{"compound": "tetragonal Sr-Pd-Au-Ga compound SrPdAuGa₂", "space_group": "I-4m2", "method": "DFT (r2SCAN)", "volume per atom [Å³/atom]": 21}
{"compound": "monoclinic LiCsSO₄", "method": "DFT (r2SCAN)", "volume per atom [Å³/atom]": 16, "observed": "LiCsSO4 (Pnma): volume = 16.25 Å³/atom (diffraction)"}